| Formula | Symmetry | Case | Theory | Remark | Result | experiment |
|---|---|---|---|---|---|---|
| In8Si7O24(AsO4) | Cm | - | B3LYP | - | calculated energy band gap 0.0 eV | - |
| Fe3GaNi4 | P4/mmm, tetragonal | - | r2SCAN | - | cell volume per atom 11 Å³/atom | - |
| CuNiO12V4 | C2, monoclinic | - | HSE06 | the magnetic order is undecided | max. atomic moment 1.71 μ_B; magnetization 0.15 T; energy advantage of parallel spin alignment over the best alternative arrangement 0.0 meV per magnetic atom | - |
| CoDySi2 | Cmcm, orthorhombic | - | r2SCAN | - | shear modulus of elasticity 67 GPa; Young's modulus of elasticity 172 GPa | - |
| F8Na2Zn3 | C2/m, monoclinic | (100)-oriented surface | r2SCAN | - | ionization energy 6.3 eV | - |
| AuGa2Zr | P4/mmm, tetragonal | neutral Ga vacancy defect | PBEsol | - | change in total cell magnetization due to one vacancy 0.00 μ_B | - |
| ZnSnN2 | P3m1 | - | r2SCAN | - | total magnetic moment per atom 0.0 μB per atom | - |
| La2NiSnO6 | P21/c | - | r2SCAN | - | cell volume per atom 13 Å³/atom | - |
| Y3ZnGa2 | Cmcm | - | r2SCAN | - | total magnetic moment per atom 0.2 μB per atom | - |
| Se5SiTb5 | C2/m, monoclinic | (101)-oriented surface | r2SCAN+rVV10 | - | electron work function 3.5 eV | - |
| As3Ni2Ti4 | Amm2, orthorhombic | - | r2SCAN | - | total magnetic moment per atom 0.0 μB per atom | - |
| wolframite-type NbO4Sc | - | - | HSE06 | - | calculated direct gap Eg^dir 5.20 eV | band gap = 4.8 eV (monoclinic wolframite-type, powder, UV-vis diffuse reflectance) |
| SrTeO3 | P21/c | - | HSE06 with spin-orbit coupling where it matters, over all directions | - | electron band mass 1.28 m₀ | - |
| HfIn3Mg2 | Cmmm, orthorhombic | - | r2SCAN | - | theoretical density 7.36 g/cm3; ΔE vs. competing phases 8 meV/atom; E_coh per atom 3.02 eV per atom; DOS at the Fermi level 0.31 per eV per atom | - |
| Ag2GeHgS3Te | Cm, monoclinic | - | r2SCAN+rVV10 | - | theoretical density 6.06 g/cm3; ΔE vs. competing phases 41 meV/atom; E_coh per atom 3.08 eV per atom | - |
| Cd2O7P2 | C2/c, monoclinic | - | DD-r2SCANH with spin-orbit coupling | - | calculated energy band gap 6.8 eV | - |
| Pt8Cd | I4/mmm | - | r2SCAN | - | E_form -0.1 eV per atom | - |
| LaSb3Se6 | P2_1/m, monoclinic | - | HSE06 | - | calculated energy band gap 1.0 eV | - |
| CaGa2O4 | Pna2_1, orthorhombic | - | the study of doping limits (r2SCAN, against HSE06's band edges) | - | n-type pinning energy below the CBM -0.12 eV; p-type pinning energy relative to the VBM 1.50 eV | - |
| Sc11W12MoO48 | P2/m | - | r2SCANh | - | cell volume per atom 12 Å³/atom | - |
| AgCa2O6Sb | P2_1/m, monoclinic | - | r2SCAN | - | theoretical density 5.27 g/cm3; ΔE vs. competing phases 51 meV/atom; E_coh per atom 4.62 eV per atom | - |
| orthorhombic CaO6Ta2 | - | start: r²SCAN | G₀W₀@r2SCAN | - | minimum direct G0W0 band gap (r2SCAN starting point) 5.58 eV; r2SCAN-based G0W0 direct–fundamental gap difference 0.00 eV | - |
| Hf2PSe2 | R-3m | - | r2SCAN+D4 | - | shear modulus of elasticity 29 GPa; Young's modulus of elasticity 72 GPa | - |
| Ba3ZnO4 | R-3c | - | r2SCAN+rVV10 | - | total magnetic moment per atom 0.0 μB per atom | - |